Computed values

Q: What does r²SCAN give for tetragonal K3OsS4 (space group I4/mmm) (cell parameters taken from Rb3OsS4)?
A: The D(E) averaged from about 0.2 eV below to about 0.2 eV above E_F is 0.540 states/eV per atom, the degree of spin polarisation around E_F is 16.73 % and the largest single-site spin moment (m_max) is 0.937 μB.

Task: estimate the HSE12 result for tetragonal TiCo2Al (space group P4/mmm).
Answer: D(E) averaged from about 0.2 eV below to about 0.2 eV above E_F 0.340 states/eV per atom and Fermi-surface average of v_F 4.749 10⁵ m/s

Q: What does r2SCAN+rVV10 give for orthorhombic NiCuSn8 (space group C222)?
A: The D(E) averaged from about 0.2 eV below to about 0.2 eV above E_F is 0.367 states/eV per atom.

Q: What does GGA-PBEsol give for hexagonal WAs (space group P6_3/mmc)?
A: The D(E) averaged from about 0.2 eV below to about 0.2 eV above E_F is 0.696 states/eV per atom.

Task: estimate the DFT-LDA result for tetragonal URh2Si2 (space group P4/nmm).
Answer: D(E) averaged from about 0.2 eV below to about 0.2 eV above E_F 1.675 states/eV per atom, degree of spin polarisation around E_F 68.19 % and largest single-site spin moment (m_max) 0.973 μB
As measured, URh2Si2 (I4/mmm) has an ordered moment of 1.96 μB (powder, for U, 4.2 K, neutron diffraction).

Q: What does r2SCAN+SOC give for orthorhombic Ti3MoIn2 (space group Cmmm)?
A: The D(E) averaged from about 0.2 eV below to about 0.2 eV above E_F is 0.381 states/eV per atom.

Q: What does mBEEF give for hexagonal Au2Sb3 (space group P6_3/mmc)?
A: The D(E) averaged from about 0.2 eV below to about 0.2 eV above E_F is 0.464 states/eV per atom.

Task: estimate the LAK result for tetragonal Fe4AlSi3 (space group P4/mmm) (remark: doubtful: the k-mesh, or the interpolation on it, may be too coarse).
Answer: D(E) averaged from about 0.2 eV below to about 0.2 eV above E_F 0.256 states/eV per atom

Task: estimate the r²SCAN result for Al4Bi2SeS (space group I-4m2).
Answer: D(E) averaged from about 0.2 eV below to about 0.2 eV above E_F 0.268 states/eV per atom

Task: estimate the r²SCAN result for tetragonal RuPt6Ni (space group P4/mmm).
Answer: D(E) averaged from about 0.2 eV below to about 0.2 eV above E_F 1.078 states/eV per atom, degree of spin polarisation around E_F -4.43 % and largest single-site spin moment (m_max) 1.963 μB

Task: estimate the r2SCAN+SOC result for Ta3MoN2 (space group P3m1) (+3% biaxial strain in the (0001) plane, other dimensions held).
Answer: D(E) averaged from about 0.2 eV below to about 0.2 eV above E_F 0.541 states/eV per atom, strain energy 39.28 meV/atom and average of the two in-plane principal stresses (tension taken as positive) 14.83 GPa

Task: estimate the HSE result for rhombohedral Hf2In2C (space group R-3m) (biaxially strained by +1.5% in the (0001) plane).
Answer: D(E) averaged from about 0.2 eV below to about 0.2 eV above E_F 0.284 states/eV per atom, strain energy 6.957 meV/atom and average of the two in-plane principal stresses (tension taken as positive) 3.720 GPa

Task: estimate the DFT-LDA result for orthorhombic MoSe3 (space group Imma).
Answer: D(E) averaged from about 0.2 eV below to about 0.2 eV above E_F 0.648 states/eV per atom

Q: What does v2-sregTM give for trigonal BaIrSiO6 (space group P312) (remark: doubtful: the run may have ended in a false, metastable or unconverged electronic or spin state)?
A: The D(E) averaged from about 0.2 eV below to about 0.2 eV above E_F is 0.351 states/eV per atom, the degree of spin polarisation around E_F is 41.95 % and the largest single-site spin moment (m_max) is 1.350 μB.

Task: estimate the DFT-LDA result for orthorhombic RuPt2NiAl4 (space group Cmmm) (biaxially strained by +1% in the (010) plane).
Answer: D(E) averaged from about 0.2 eV below to about 0.2 eV above E_F 0.403 states/eV per atom

Q: What does vdW-DF give for BaSrFe2O6 (space group P4/mmm) (+2.25% shear strain between [001] and [100])?
A: The D(E) averaged from about 0.2 eV below to about 0.2 eV above E_F is 0.222 states/eV per atom and the largest single-site spin moment (m_max) is 2.912 μB.

Task: estimate the r²SCAN result for NiPt3Te4 (space group Fmmm) (+3% biaxial strain in the (001) plane, other dimensions held).
Answer: D(E) averaged from about 0.2 eV below to about 0.2 eV above E_F 0.143 states/eV per atom, strain energy 22.18 meV/atom and average of the two in-plane principal stresses (tension taken as positive) 4.360 GPa

Q: What does rev-vdW-DF2 give for monoclinic KOsOCl4 (space group C2/m) (uniaxially strained by +1.6% along [010])?
A: The D(E) averaged from about 0.2 eV below to about 0.2 eV above E_F is 0.654 states/eV per atom, the degree of spin polarisation around E_F is -49.32 %, the largest single-site spin moment (m_max) is 0.560 μB, the strain energy is 3.682 meV/atom and the σ_uniaxial (tensile > 0) is 3.400 GPa.

Task: estimate the OFR2 result for cubic NpTe (space group Fm-3m).
Answer: D(E) averaged from about 0.2 eV below to about 0.2 eV above E_F 2.441 states/eV per atom, Fermi-surface average of v_F 1.228 10⁵ m/s, degree of spin polarisation around E_F 80.37 % and largest single-site spin moment (m_max) 4.103 μB

Q: What does HSE12 give for hexagonal V2GaC (space group P6_3/mmc) (biaxially strained by -1% in the (0001) plane)?
A: The D(E) averaged from about 0.2 eV below to about 0.2 eV above E_F is 0.369 states/eV per atom, the strain energy is 2.938 meV/atom and the average of the two in-plane principal stresses (tension taken as positive) is -3.987 GPa.

Q: What does HISS give for 1T-NbS2?
A: The D(E) averaged from about 0.2 eV below to about 0.2 eV above E_F is 0.498 states/eV per atom and the Fermi-surface average of v_F is 5.418 10⁵ m/s.

Task: estimate the HSE result for MoPt4 (space group I4/mmm).
Answer: D(E) averaged from about 0.2 eV below to about 0.2 eV above E_F 0.685 states/eV per atom

Q: What does MS-PBEl give for hexagonal Au2Pb3 (space group P6_3/mmc) (biaxially strained by +1% in the (0001) plane)?
A: The D(E) averaged from about 0.2 eV below to about 0.2 eV above E_F is 0.502 states/eV per atom.

Task: estimate the r2SCAN+rVV10 result for orthorhombic Cu6GaSb (space group Pmm2) (strained +2.25% in shear between [001] and [100]).
Answer: D(E) averaged from about 0.2 eV below to about 0.2 eV above E_F 0.259 states/eV per atom

Task: estimate the BLYP result for tetragonal TiTe3 (space group P4/mmm) (biaxially strained by +2% in the (110) plane).
Answer: D(E) averaged from about 0.2 eV below to about 0.2 eV above E_F 0.834 states/eV per atom, Fermi-surface average of v_F 4.869 10⁵ m/s, degree of spin polarisation around E_F 56.41 % and largest single-site spin moment (m_max) 1.611 μB

Task: estimate the HSE result for CoPdAs (space group F-43m).
Answer: D(E) averaged from about 0.2 eV below to about 0.2 eV above E_F 0.397 states/eV per atom and Fermi-surface average of v_F 4.281 10⁵ m/s

Task: estimate the HSE result for rhombohedral Co3Ni2AgIn2 (space group R3m).
Answer: D(E) averaged from about 0.2 eV below to about 0.2 eV above E_F 0.277 states/eV per atom, degree of spin polarisation around E_F -16.77 % and largest single-site spin moment (m_max) 1.994 μB

Task: estimate the r²SCAN result for AuCuTe (space group Cmcm).
Answer: D(E) averaged from about 0.2 eV below to about 0.2 eV above E_F 0.099 states/eV per atom

Task: estimate the rSCAN result for orthorhombic WMoPt2 (space group Cmmm).
Answer: D(E) averaged from about 0.2 eV below to about 0.2 eV above E_F 0.764 states/eV per atom and Fermi-surface average of v_F 4.061 10⁵ m/s

Q: What does r²SCAN give for rhombohedral MnCo4In3 (space group R-3m) (under biaxial strain of +1.5% in the (0001) plane, other dimensions fixed)?
A: The D(E) averaged from about 0.2 eV below to about 0.2 eV above E_F is 0.917 states/eV per atom, the degree of spin polarisation around E_F is -54.21 % and the largest single-site spin moment (m_max) is 3.710 μB.

Q: What does GGA-PBEsol give for trigonal Sc2TiAs3 (space group P-3m1)?
A: The D(E) averaged from about 0.2 eV below to about 0.2 eV above E_F is 0.409 states/eV per atom.

Task: estimate the MS0 result for trigonal Pd3In2 (space group P-3m1).
Answer: D(E) averaged from about 0.2 eV below to about 0.2 eV above E_F 0.455 states/eV per atom